We ran AM05 on AgAuPdSn (Pmn2₁) (remark: doubtful: it includes the strain energy of another functional's geometry) and found that its E_form is -0.2 eV atom⁻¹. When a (100)-oriented TiAl₂ surface (Cmmm) (9.8 Å thick film) is calculated with MACE-MPA-0 (machine-learned potential), the surface energy is 1.7 J/m^2. When InAl₂GaAs₃Sb (Cm) is calculated with DFT-LDA (remark: doubtful: it includes the strain energy of another functional's geometry), the E_form is -0.3 eV atom⁻¹. We ran DFT (PBEsol) on a neutral Zn-on-Ga antisite in InGaZnO₄ (R3m) (28-atom supercell, referenced to the pure elements) (remark: doubtful: it includes the strain energy of another functional's geometry) and found that its ΔE_f is 2.6 eV. When a (100)-oriented ordered Ga₀.₈Al₀.₂Sb surface (Imm2) (4.4 Å thick film) is calculated with PET-OMat-S (machine-learned potential), the surface energy is 0.4 J/m^2. When a (112̄0)-oriented SnGe₄C surface (P3m1) (5.8 Å thick film) is calculated with PW91 (remark: doubtful), the work function Φ is 4.3 eV. We ran r2SCAN meta-GGA on a neutral Al vacancy in IrRhAl₂ (P4/mmm) (32 atoms per supercell) and found that its mean outward NN displacement Δr around the defect is 0.013 angstrom and its maximum host-atom displacement is 0.068 angstrom. We ran PET-MAD-S 1.6 (machine-learned potential) on Li₂La₂Si₂Ge (Cmc2₁) and found that its Hill-averaged shear modulus G_H is 39.94 GPa, its isotropic Young's modulus in the Voigt–Reuss–Hill (VRH) scheme is 98.29 GPa, its highest Γ-point phonon frequency of the simulation cell is 433.1 cm^-1, its energy relative to the composition-weighted average of Li₂La₂Ge₃ and Li₂La₂Si₃ in their Cmcm forms is 17.94 meV/atom, its ν (Hill average) is 0.230 and its speed of sound (longitudinal, polycrystalline) is 4.943 km s⁻¹. We ran optB88-vdW on a sheet of NbWS4 (Pmma) (1 layer) and found that its work function Φ is 6.2 eV. When a (100)-oriented tetragonal HfO₂ surface (7.2 Å thick film) is calculated with r2SCAN meta-GGA, the computed min. direct gap is 4.272 eV. As measured, bulk HfO2 (monoclinic, P21/c) has a smallest direct gap of 5.61 eV (powder, 300 K, diffuse reflectance). We ran DFT-LDA on TaNb3P2N2 (Pm) and found that its density of states within about 0.4 eV of the Fermi energy is 0.418 states/eV per atom. When a N-on-C substitution (site 1 of 2) in Ta₆AlSiC₄ (P6̄m2) (1 out of 16) is calculated with DFT (PBEsol), the substitution energy E_sub is -0.7 eV. We ran MACE-MPA-0 (machine-learned potential) on Zr₂TiSiO₈ (I4̄m2) and found that its Hill-averaged shear modulus G_H is 71.30 GPa, its isotropic Young's modulus in the Voigt–Reuss–Hill (VRH) scheme is 190.6 GPa, its elastic stiffness c11 is 332.6 GPa, its elastic stiffness c12 is 71.85 GPa, its elastic stiffness c13 is 137.6 GPa and its elastic stiffness c33 is 424.1 GPa. When a (112̄0)-oriented Al₂O₃ surface (R3̄) (9.6 Å thick film) is calculated with DFT (PBE), the conduction band minimum below the vacuum level is 3.5 eV. In experiments on Al2O3 (amorphous), the electron affinity is 3 eV. We ran DFT-LDA on ordered Hf₀.₂₅Ti₀.₇₅N (Pm3̄m) and found that its V/N is 10 Å3/atom. We ran r2SCAN meta-GGA on the (010) surface of Nb4CN (P21/m) (4.7 Å film) and found that its ⟨d_NN⟩ is 2.073 angstrom, its film thickness (nucleus to nucleus) is 3.042 angstrom and its shortest interatomic distance is 1.976 angstrom. When a (110)-oriented Mn₂ZnAl surface (P4/mmm) (7.7 Å thick film) is calculated with revPBE, the work function Φ is 4.0 eV. We ran DFT-LDA on ordered Ba₀.₁Sr₀.₁Ca₀.₈ (P4/m) and found that its density of states within about 0.2 eV of the Fermi energy is 1.199 states/eV per atom. When a (112̄0)-oriented ordered W₀.₂₅Mo₀.₇₅N surface (P6̄m2) (4.3 Å thick film) is calculated with DFT (PBE), the density of states within about 0.2 eV of the Fermi energy is 0.473 states/eV per atom. We ran DFT (PBEsol) on Ga substituting for Co in CoAl (R-3m) (1 in 16) and found that its density of states within about 0.4 eV of the Fermi energy is 0.879 states/eV per atom, its DOS spin polarization near E_F is -23.24 %, its total spin magnetic moment of the cell is 7.384 Bohr magnetons and its maximum spin magnetic moment on a single atom is 0.645 Bohr magnetons. We ran PET-OMat-S (machine-learned potential) on a (100)-oriented ordered Hf₀.₅Zr₀.₅O₂ surface (P2₁) (15.1 Å thick film) and found that its surface energy is 1.7 J/m^2. We ran PBE+D3(BJ) on Si substituting for Ga (site 4 of 4) in Ga2SeS (P3m1) (1 in 16) (remark: doubtful) and found that its total spin magnetic moment of the cell is 0.333 Bohr magnetons and its maximum spin magnetic moment on a single atom is 0.028 Bohr magnetons. When the (001) surface of periclase (MgO) (8.5 Å thick film) is calculated with vdW-DF, the surface energy is 1.1 J/m^2. As measured, it has a surface energy of 1.2 J/m² (rock-salt, (001) face). We ran r2SCAN meta-GGA on a neutral Si vacancy in ordered TiSi₀.₅Ge₀.₅ (P2/m) (24 atoms per supercell) and found that its density of states within about 0.4 eV of the Fermi energy is 0.662 states/eV per atom. We ran DFT-LDA on a neutral Sb vacancy in Ga2SbAs (P-4m2) (32-atom cell) and found that its computed HOMO-LUMO gap is 0.000 eV. We ran DFT-LDA on Sb substituting for P (site 3 of 5) in In2GaAl2P5 (Cm) (1 in 15) (remark: doubtful: it includes the strain energy of another functional's geometry) and found that its substitution energy E_sub is 0.7 eV. When CdCl2-type CoCl₂ is calculated with r2SCAN+rVV10, the maximum spin magnetic moment on a single atom is 2.602 Bohr magnetons. When it is measured, the ordered moment is 3.1 μB (rhombohedral, for Co, neutron diffraction). We ran PET-OMAD-S (machine-learned potential) on a (110)-oriented ordered Hf₀.₅Zr₀.₅C surface (P4/mmm) (9.3 Å thick film) and found that its surface energy is 1.9 J/m^2. We ran PBE0 on CdSbS₂Br (C2/m) and found that its computed largest energy gap near the Fermi level is 3.027 eV and its computed HOMO-LUMO gap is 3.027 eV. We ran SevenNet-l3i5 (machine-learned potential) on a (110)-oriented Li₃In surface (Fm3̄m) (4.7 Å thick film) and found that its surface energy is 0.4 J/m^2. We ran DFT-LDA on a (001)-oriented Ba₂IrO₄ surface (I4/mmm) (6.5 Å thick film) and found that its density of states within about 0.2 eV of the Fermi energy is 0.478 states/eV per atom. When HfNb₂CN₂ (P3̄m1) is calculated with r2SCAN meta-GGA, the density of states within about 0.4 eV of the Fermi energy is 0.350 states/eV per atom.